According to GGA-PBEsol, the Al-Ag compound AlAg (No. 221) has a theoretical density of 6.914 g/cm^3, an average nearest-neighbour interatomic distance of 2.760 Å, an a-axis length of 3.188 Å and an average of the 8 shortest interatomic distances from the Ag site of 2.760 Å.

According to r2SCAN+rVV10, Ba2ZrTiO6 (Amm2) has a lowest zone-center optical phonon frequency (negative if imaginary) of 95.12 cm^-1.

At the optB88-vdW level, hexagonal S$_{2}$W (-1.5% equibiaxial strain in (0001)) shows a directionally averaged hole effective mass (harmonic mean) of 0.758 m_0, a strain energy per atom of 7.637 meV/atom and a ⟨σ$_{∥}$⟩ (tension positive) of -4.536 GPa. Experimentally, S2W (single-layer 2H, P63/mmc) has a hole mass of 0.45 m_e (monolayer, doped, 85 K, ARPES).

At the TPSS level, Li5MoNAs2 (P4/mmm) shows a heat of formation of -0.49 eV atom⁻¹.

At the PBEsol+D3(BJ) level, cubic perovskite Br$_{3}$CsPb ([110]–[001] shear strain: +3%) shows a calculated minimum direct band gap of 1.523 eV.

According to PET-MAD-S 1.6 (machine-learned potential), zirconium tungsten telluride (ZrWTe$_{8}$) (No. 89) has a heat of formation of -0.32 eV atom⁻¹.

At the LDA level, cubic Br$_{6}$Cs$_{2}$Sn (constrained to the Cs$_{2}$SnCl$_{6}$ lattice) (remark: without LO-TO splitting) shows a highest-frequency Γ mode without LO–TO splitting of 242 cm^-1. Experiment gives unstrained Br6Cs2Sn (Fm-3m) a highest zone-centre phonon of 222 cm⁻¹ (298 K, nu3 (t1u) mode).

According to GGA-PBEsol, cobalt palladium silicide (CoPdSi$_{2}$) (No. 4) (+3% biaxial strain parallel to (100), zero out-of-plane strain) has an average nearest-neighbour interatomic distance of 2.406 Å, a shortest bond length from Si to its first coordination sphere of 2.375 Å and a largest Si–ligand distance in the first coordination shell of 3.065 Å.

At the MACE-MPA-0 (machine-learned potential) level, Cu$_{2}$OSe (No. 156) shows a mean atomic volume of 15.2 Å^3/atom.

According to GGA-PBEsol, ordered In$_{0.5}$Al$_{0.5}$ (No. 166) (external pressure of 2 GPa) has a relative volume change of -3.269 %.

At the PW91 level, the Sr-Pt-Cd compound Sr$_{2}$Pt$_{5}$Cd$_{5}$ (No. 187) shows a heat of formation of -0.53 eV atom⁻¹.

At the LDA level, Sn4S7Se (Cm) (+1% uniaxial strain along [001]) shows a directionally averaged hole effective mass (harmonic mean) of 0.518 m_0, a strain energy per atom of 0.808 meV/atom and a uniaxial normal stress (compression negative) of 1.170 GPa.

At the LDA level, lanthanum yttrium aluminum oxide (LaYAl$_{2}$O$_{6}$) (No. 121) (-1.2% [100] uniaxial strain) shows an average electron effective mass of 0.63 m_0.

According to optB86b-vdW, B$_{7}$InN$_{8}$ (No. 35) (remark: doubtful) has a directionally averaged hole effective mass (harmonic mean) of 0.693 m_0.

According to PBE+U, mercury cobalt oxide (HgCoO$_{2}$) (No. 33) has a heat of formation of -0.91 eV atom⁻¹.

At the GGA-PBEsol level, lanthanum iron phosphide (LaFe$_{4}$P$_{12}$) (No. 204) (+0.5% equibiaxial strain in (001)) shows a mean atomic volume of 13.8 Å^3/atom. In the lab, unstrained LaFe4P12 (Im-3) shows a volume of 14.13 Å³/atom (diffraction).

According to GW (G0W0@PBE), InBiS2 (P3m1) has a calculated E$_{gap}$ of 1.74 eV.

At the GFN1-xTB (tight binding) level, ordered In$_{0.5}$Ga$_{0.5}$N (No. 115) shows a mean atomic volume of 14.8 Å^3/atom.

According to GLLB-SC, HfZrS2Se2 (P3m1) (-1.2% biaxial strain in the (0001) plane) has a directionally averaged hole effective mass (harmonic mean) of 0.326 m_0.

According to GGA-PBE, ordered CdS$_{0.5}$Se$_{0.5}$ (No. 156) has a directionally averaged hole effective mass (harmonic mean) of 0.290 m_0.

According to r²SCAN, GeMg$_{2}$N$_{4}$Si (No. 7) has a heat of formation of -1.10 eV atom⁻¹.

At the GFN1-xTB (tight binding) level, beryllium gallium oxide (BeGa$_{2}$O$_{4}$) (No. 11) (+3.6% equibiaxial strain in (001)) shows a lowest zone-center optical phonon frequency (negative if imaginary) of 80.37 cm^-1.

According to GGA-PBEsol, Pb2SnSe2Te (I4mm) (-1.5% uniaxial strain along [100]) has a mean atomic volume of 29.4 Å^3/atom.

According to GW (G0W0@PBE), indium gallium aluminum oxide (InGa$_{2}$AlO$_{6}$) (No. 146) (+1% equibiaxial strain in (0001)) has a calculated minimum direct band gap of 3.951 eV.